{"formula": "NbVBr6", "sg": "Fm-3m", "case": "2 GPa", "xc": "PBEsol", "volume [Å³ per atom]": 31}
{"formula": "TiMoSe2Te2", "sg": "C2/m", "xc": "r2SCAN+D3(BJ)", "volume [Å³ per atom]": 24}
{"formula": "MnFeGe2", "sg": "P4/mmm", "xc": "PBEsol", "volume [Å³ per atom]": 12}
{"formula": "C10H8I2N2Pt", "sg": "C2/c", "case": "4 GPa", "expt.": "C10H8I2N2Pt (C2/c) at ambient pressure: volume 13.24 Å³/atom (295 K, diffraction)", "xc": "r2SCAN+D3(BJ)", "volume [Å³ per atom]": 11}
{"formula": "Mg4GaPb", "sg": "Fd-3m", "xc": "PBEsol", "volume [Å³ per atom]": 24}
{"formula": "TiIrGa5", "sg": "P4/mmm", "xc": "r2SCAN", "volume [Å³ per atom]": 16}
{"formula": "YRu", "sg": "P63/mmc", "xc": "HSE06", "volume [Å³ per atom]": 23}
{"formula": "Au5Co", "sg": "Cmmm", "case": "spins ferromagnetic", "xc": "r2SCAN", "volume [Å³ per atom]": 17}
{"formula": "In3Al2PSb4", "sg": "C2", "case": "biaxially strained by +3% in the (001) plane", "xc": "r2SCAN", "volume [Å³ per atom]": 32}
{"formula": "B2PAs", "sg": "I-42d", "case": "uniaxial [001] strain of -0.8%", "xc": "r2SCAN", "volume [Å³ per atom]": 13}
{"formula": "TiNiPt2AlGa", "sg": "Pmm2", "case": "Pmm2 atomic arrangement with 0% mixed pairs", "xc": "r2SCAN", "volume [Å³ per atom]": 14}
{"formula": "C18H10Cl2O2S2", "sg": "P-1", "expt.": "volume 11.20 Å³/atom (130 K, diffraction)", "xc": "rVV10", "volume [Å³ per atom]": 11}